DFT results

HSEsol predicts that a sheet of ScTeCl (+1% uniaxial strain along a shortest lattice vector) has a calculated energy gap of 2.9 eV.
PBE predicts that SnGe3Si2N8 in Pm (+1% biaxial strain in the (001) plane, other dimensions held) has a calculated minimum direct band gap of 1.937 eV.
PBE gives cubic CuWO3 in Pm-3m, no. 221 a mean atomic volume of 12 Å³ per atom.
PBE predicts that MoSiC2 in P3m1 has a lowest q = 0 optical phonon frequency ν_opt (minus sign if imaginary) of 157.2 cm-1.
When BiFeO3 (R3c) is measured, the ordered moment is 3.8 μB (for Fe, approximate). PBE+U predicts that rhombohedral bismuth ferrite in R3c, no. 161 has a highest spin moment of any atom of 4.124 μ_B.
GFN1-xTB (tight binding) predicts that trigonal HfSi7C8 in P3m1, no. 156 has a calculated energy gap of 1.1 eV.
PBEsol gives trigonal Au9In2Sn in P-3m1, no. 164 a D(E) averaged from about 0.4 eV below to about 0.4 eV above E_F of 0.322 states/eV per atom.
r2SCAN+SOC gives CuAu-type NaBi a mean atomic volume of 29 Å³ per atom.
RPBE predicts that monoclinic MnFe5Sn2Ge2 in Cm, no. 8 (remark: doubtful: it includes the strain energy of another functional's geometry) has a ΔE_f of 0.0 eV per atom.
PET-OMAD-S (machine-learned potential) gives a two-dimensional (2D) nanosheet of HfSe2 (hafnium diselenide) a lowest q = 0 optical phonon frequency ν_opt (minus sign if imaginary) of 93.25 cm-1.
PBE predicts that tetragonal Ti3Pt3Ge2Si in I-4m2, no. 119 (+4.5% biaxial strain parallel to (001)) has a hole effective mass (harmonic mean over directions) of 0.654 m₀, an energy difference ΔE with respect to the unstrained lattice of 38.50 meV/atom and a half-trace of the in-plane stress tensor (compression negative) of 7.755 GPa.
WC gives Ti3AlN in Pm-3m (+0.75% biaxial strain in the (001) plane) a mean atomic volume of 14 Å³ per atom.
r2SCAN gives hexagonal ordered Pd2Ge0.5Sn0.5 in P-6m2, no. 187 (at a pressure of 7.5 GPa) a mean atomic volume of 15 Å³ per atom.
SevenNet-0 (machine-learned potential) gives Ba2MnS3 in P-6 (remark: doubtful: it relaxed to a cell whose proportions differ from the given one's by over 8%) an elastic stiffness coefficient c44 of 6.71 GPa, an isotropic Poisson ratio (VRH) of 0.357, a longitudinal sound speed in the polycrystalline material of 3.385 km/s, a shear sound speed (polycrystalline) of 1.596 km/s and a Debye temperature (elastic) of 159.5 K.
LDA predicts that monoclinic Hf5C3Si2 in C2/m, no. 12 (at a pressure of 3 GPa) has a unit cell dimension a of 5.567 Å, a cell length b of 3.215 Å, a unit-cell parameter c of 15.83 Å, a ρ of 11.62 g cm⁻³ and a ⟨d_NN⟩ of 2.332 Å.
LDA predicts that tetragonal HfSnSi2O8 in I-4m2, no. 119 has a ΔE_f of -3.1 eV per atom.
PBEsol predicts that hexagonal Ni2AsBi in P-6m2, no. 187 (under biaxial strain of +1.5% in the (0001) plane, other dimensions fixed) has a ⟨d_NN⟩ of 2.485 Å, a shortest bond length from As to its first coordination sphere of 2.532 Å and a longest As–X distance (X = first-shell neighbor) of 2.532 Å.
PW91 gives tetragonal CePtGa3 in I-4m2, no. 119 (remark: doubtful) a D(E) averaged from about 0.2 eV below to about 0.2 eV above E_F of 1.286 states/eV per atom and a spin polarization near the Fermi level of 59.57 %.
When WSi2 (I4/mmm) is measured, a = 3.22, c = 7.87 Å (body-centered tetragonal, X-ray diffraction) and the density is 9.86 g/cm³. PBEsol predicts that C11b tungsten disilicide has a unit cell dimension a of 3.204 Å, a unit-cell parameter c of 7.819 Å, a ρ of 9.929 g cm⁻³, a ⟨d_NN⟩ of 2.595 Å and a smallest separation between any tungsten atom and another atom of 2.609 Å.
r2SCAN predicts that InB2N3 in Cmc21 (-0.75% biaxial strain in the (100) plane) has an energy difference ΔE with respect to the unstrained lattice of 2.135 meV/atom and a half-trace of the in-plane stress tensor (compression negative) of -5.623 GPa.
PET-OMat-S (machine-learned potential) gives Cd2Zn2S3Se in P3m1 an elastic stiffness coefficient c44 of 18.88 GPa, an isotropic Poisson ratio (VRH) of 0.326, a longitudinal sound speed in the polycrystalline material of 4.311 km/s, a shear sound speed (polycrystalline) of 2.192 km/s and a Debye temperature (elastic) of 253.6 K.
PBE predicts that a two-dimensional (2D) nanosheet of TiSnSe4 has a D(E) averaged from about 0.2 eV below to about 0.2 eV above E_F of 0.201 states/eV per atom.
PBEsol gives BiCoO3 in R3c (+2% biaxial strain in the (0001) plane) a mean atomic volume of 11 Å³ per atom.
GW (G₀W₀@PBE) gives rhombohedral Li2SbNbO6 in R-3, no. 148 (uniaxial strain ∥ [0001]: +1.5%) a calculated energy gap of 4.4 eV.
WC gives rhombohedral MnPtO3 in R3c, no. 161 (remark: doubtful: it includes the strain energy of another functional's geometry) a ΔE_f of -0.9 eV per atom.
As measured, unstrained CaF2 (Fm-3m) has a band gap of 12.0 eV. HSE06@PBE predicts that cubic calcium fluoride (under biaxial strain of -3% in the (001) plane, other dimensions fixed) has a calculated energy gap of 9.8 eV.
r2SCAN predicts that NbWO4 in Cmmm (+3.6% biaxial strain in the (001) plane) has a D(E) averaged from about 0.2 eV below to about 0.2 eV above E_F of 0.488 states/eV per atom.
GFN1-xTB (tight binding) predicts that rhombohedral Co3PdSi4 in R3, no. 146 has a bulk modulus B of 163 GPa.
HSE06@PBE predicts that monoclinic Mg4SSeTe2 in Pm, no. 6 (Pm atomic arrangement with 62% mixed pairs) has a calculated energy gap of 2.9 eV.
SevenNet-0 (machine-learned potential) predicts that monoclinic In8P3As2Sb3 in Pm, no. 6 (+3% biaxial strain parallel to (100)) has an energy difference ΔE with respect to the unstrained lattice of 10.28 meV/atom and a half-trace of the in-plane stress tensor (compression negative) of 1.768 GPa.
r2SCAN predicts that orthorhombic ZrNbO4 in Pmmn, no. 59 has a ρ of 6.279 g cm⁻³, a ⟨d_NN⟩ of 2.051 Å, a unit cell dimension a of 3.569 Å, a cell length b of 3.575 Å, a unit-cell parameter c of 10.28 Å and a ⟨d_NN⟩ (Nb site, 4-fold coordination) of 2.037 Å.
MACE-MPA-0 (machine-learned potential) predicts that Li5ZrNAs2 in P4/mmm has a bulk modulus B of 64 GPa.